| formula | space group | system | expt. | method | remark | result |
|---|---|---|---|---|---|---|
| rutile O<sub>2</sub>Sn | P4<sub>2</sub>/mnm | - | volume = 11.91 Å³/atom (diffraction) | CHGNet 0.3.0 (machine-learned potential) | - | volume 12.6 Å³/atom |
| As<sub>2</sub>In<sub>3</sub>P | Pmm2 | ε<sub>biax</sub> = +2% in the (001) plane | - | MACE-MPA-0 (machine-learned potential) | - | volume 29.0 Å³/atom |
| ordered ZnSe<sub>0.5</sub>Te<sub>0.5</sub> | R3m | - | - | CHGNet 0.3.0 (machine-learned potential) | - | lowest optical phonon at the zone centre (negative if imaginary) 37.06 cm⁻¹ |
| AlAs<sub>2</sub>GaIn<sub>2</sub>P<sub>2</sub> | Pm | ε<sub>biax</sub> = +1.2% in the (010) plane | - | PBE | doubtful: the gap is so narrow that the bands may be inverted | mean electron effective mass 0.04 m_e |
| AlO<sub>3</sub>Sc | C2/m | - | - | LDA | - | formation energy -3.62 eV/atom |
| PtPdTe4 | P21/c | +1.2% uniaxial strain along [001] | - | PBEsol | - | volume 23.9 Å³/atom |
| Ge<sub>2</sub>HfO<sub>8</sub>Zr | I-4 | - | - | GLLB-SC | - | theoretical smallest direct gap 6.669 eV |
| B2 AlCo | Pm-3m | - | density = 6.14 g/cm³ (B2, from lattice parameters), a = 2.855 Å (CsCl type) | PBEsol | - | density 6.358 g/cm³; mean distance to the nearest neighbour 2.443 Å; lattice constant a 2.821 Å; mean distance from the Co site to its 8 nearest neighbours 2.443 Å |
| Mo<sub>3</sub>S<sub>8</sub>Ta | Pmm2 | -0.8% [001] uniaxial strain | - | GFN1-xTB (tight binding) | doubtful: it relaxed to a cell whose proportions differ from the given one's by over 8% | density of states within about 0.4 eV of the Fermi level 0.295 states/eV per atom; energy relative to the unstrained cell 0.521 meV/atom; uniaxial stress, positive in tension -1.180 GPa |
| GeSe2 | P42/nmc | - | GeSe2 (P21/c): formation enthalpy = -102 kJ/mol, or -0.353 eV per atom (by combustion calorimetry in fluorine) | PBE+D3(BJ) | - | formation energy -0.21 eV/atom |
| HfMo<sub>2</sub> | Fd-3m | - | volume = 18.13 Å³/atom (diffraction) | r2SCAN | - | volume 17.9 Å³/atom |
| MnNi<sub>9</sub>PdPt | P4mm | - | - | MACE-MPA-0 (machine-learned potential) | - | elastic constant C44 121.6 GPa; Poisson's ratio (Hill average) 0.298; longitudinal speed of sound in a polycrystal 5.547 km/s; transverse speed of sound in a polycrystal 2.976 km/s; elastic Debye temperature 432.9 K |